DFT results

| Compound | Space group | System | Functional | Remark | Result | measured |
|---|---|---|---|---|---|---|
| Cu2HgSnSe2Te2 | C2, #5 | - | PBEsol | - | cell volume per atom 26.7 Å3/atom | - |
| Hf3SeS5 | R3, #146 | - | r2SCAN+D3(BJ) | - | formation energy -1.83 eV per atom | - |
| Ir3PtCu4 | P4/mmm, #123 | lattice parameters set to Ir3PtAl4 values | WC | - | density of states within about 0.2 eV of the Fermi energy 1.636 states/eV per atom | - |
| BaAu2In | R-3m | - | HSEsol+SOC | - | density of states within about 0.2 eV of the Fermi energy 0.432 states/eV per atom; mean magnitude of the group velocity on the Fermi surface 7.245 10⁵ m/s | - |
| LiYAuAl | F-43m, #216 | - | MACE-MPA-0 (machine-learned potential) | - | lowest optical phonon frequency at Γ (imaginary shown as negative) 122.7 cm^-1 | - |
| Mg2GeO4 | Fd-3m | +3% uniaxial strain along [001] | HSE06 | without LO-TO splitting | highest phonon wavenumber at q = 0 (without LO–TO splitting) 772 cm^-1 | unstrained Mg2GeO4 (Fd-3m): highest zone-centre phonon = 777 cm⁻¹ (powder, Raman) |
| TaNb5 | Cmmm, #65 | - | HSE06 | - | density of states within about 0.2 eV of the Fermi energy 1.203 states/eV per atom | - |
| stannite Cu2HgGeS4 | - | +3.38% [001]/[110] shear strain | PBEsol | - | E_strain 2.681 meV per atom; shear stress component 1.308 GPa | - |
| A15 Ti3Pt | - | -2% biaxial strain parallel to (111) | r2SCAN | - | density of states within about 0.2 eV of the Fermi energy 1.122 states/eV per atom; E_strain 9.444 meV per atom; average in-plane stress (tensile positive) -5.184 GPa | - |
| CaLaAsSe | R3m, #160 | - | r2SCAN+D3(BJ) | - | static k value 18.3 | - |
| Mg4ZnO5 | R-3m, #166 | -0.8% biaxial strain parallel to (0001) | HSE06 | - | computed band gap Eg 5.37 eV | - |
| TiMo | Cmme, #67 | - | r2SCAN | - | density of states within about 0.2 eV of the Fermi energy 1.271 states/eV per atom; mean magnitude of the group velocity on the Fermi surface 3.088 10⁵ m/s | - |
| Sn3Se4Te2 | P-3m1 | +0.8% uniaxial strain along [11-20] | HSE06+D3(BJ) | - | computed band gap Eg 0.00 eV | - |
| PtCl3I | C2/m | -2.4% biaxial strain in the (001) plane | PET-MAD-S 1.6+D3(BJ) (machine-learned potential) | without LO-TO splitting | highest phonon wavenumber at q = 0 (without LO–TO splitting) 328 cm^-1 | - |
| ZnCd3Te4 | Amm2, #38 | - | r2SCAN | - | lowest optical phonon frequency at Γ (imaginary shown as negative) 29.12 cm^-1; κl,avg (300 K) 4.487 W/mK; average lattice thermal conductivity of the isotopically pure crystal at room temperature 4.559 W/mK | - |
| MgCu2SiTe4 | I-42m, #121 | - | PBEsol | - | formation energy -0.23 eV per atom | - |
| ZrHf2SSe5 | P3m1, #156 | -1.5% [11-20] uniaxial strain, lateral dimensions fixed | rVV10 | - | lowest optical phonon frequency at Γ (imaginary shown as negative) 18.56 cm^-1 | - |
| TaPt | Cmcm, #63 | - | r2SCAN+rVV10 | - | formation energy -0.59 eV per atom | - |
| Ti2TaNbC4 | Pmmm, #47 | - | r2SCAN+SOC | - | computed band gap Eg 0.00 eV | - |
| SrAu2Zn2 | Fmmm, #69 | - | r2SCAN+rVV10 | - | cell volume per atom 20.9 Å3/atom | - |
| LiBiOSe | P4/nmm, #129 | -0.75% biaxial strain parallel to (001) | r2SCAN+D3(BJ) | - | cell volume per atom 17.3 Å3/atom | - |
| RbNiBiF6 | P3, #143 | - | r2SCAN+rVV10 | doubtful: it relaxed to a cell whose proportions differ from the given one's by over 8% | formation energy -2.58 eV per atom | - |
| Sn4SiGe5 | Cm | - | SevenNet-0 (machine-learned potential) | - | G_Hill 13.74 GPa; E_Hill 37.49 GPa; max. Γ phonon freq. (computed cell) 322.3 cm^-1; mixing enthalpy with respect to C2/m Sn2Si3 and C2/m Sn2Ge3 -2.181 meV per atom; Poisson's ratio (Voigt–Reuss–Hill average) 0.364; estimated Vickers hardness (empirical correlation) 2.075 GPa | - |
| BaMgS2O8 | P-3m1, #164 | - | PBEsol | - | second-order elastic constant C33 87.25 GPa; second-order elastic constant C44 38.01 GPa; Poisson's ratio (Voigt–Reuss–Hill average) 0.266; isotropic aggregate VP 5.830 km s⁻¹; aggregate shear-wave velocity VS 3.293 km s⁻¹; Debye temperature derived from elastic moduli 452.6 K | - |
| InGa2AlO6 | R-3, #148 | - | PBEsol | - | hole eff. mass (directional harmonic avg.) 1.883 m_e; G_Hill 92.21 GPa; E_Hill 235.7 GPa; second-order elastic constant C11 376.4 GPa; second-order elastic constant C12 149.8 GPa | - |
| Ta5Mo | Cmmm, #65 | - | MACE-MPA-0 (machine-learned potential) | - | Debye temperature derived from elastic moduli 221.8 K | - |
| ZrSi2C3 | P3m1 | - | r2SCAN | doubtful | conduction-band effective mass 0.62 m_e | - |
| GaAl5As6 | C222, #21 | - | HSE06 | - | computed band gap Eg 2.12 eV | - |
| CdZn2Se3 | P3m1, #156 | under an applied pressure of 3 GPa | HSE06 | - | cell volume per atom 23.9 Å3/atom | - |
| Pt2Ni2Cu3Ru | Fmmm, #69 | - | r2SCAN | - | computed band gap Eg 0.00 eV | - |
| BaAlGaB2O7 | R3, #146 | - | PBEsol+D3(BJ) | - | formation energy -2.63 eV per atom | - |
| ZrV3C4 | Pm-3m, #221 | - | r2SCAN | - | Poisson's ratio (Voigt–Reuss–Hill average) 0.215; isotropic aggregate VP 9.438 km s⁻¹; aggregate shear-wave velocity VS 5.686 km s⁻¹; Debye temperature derived from elastic moduli 867.9 K | - |